Computed values

| Crystal | Space group | Case | Method | Remark | V/N [Å³/atom] | lab value |
|---|---|---|---|---|---|---|
| Al₄NiCoRu₂ | #65 | ε_biax = -1% in the (001) plane | r2SCAN | - | 12 | - |
| strontium chloride | #141 | - | SevenNet-l3i5 (machine-learned potential) | - | 38 | SrCl2 (Fm-3m): volume 28.23 Å³/atom (diffraction) |
| Li3CrS4 | P-43m | - | PET-OMat-S (machine-learned potential) | - | 26 | - |
| Ge4Se3Te | Pm | -2.4% biaxial strain in the (001) plane | LDA | doubtful: it relaxed to a cell whose proportions differ from the given one's by over 8% | 22 | - |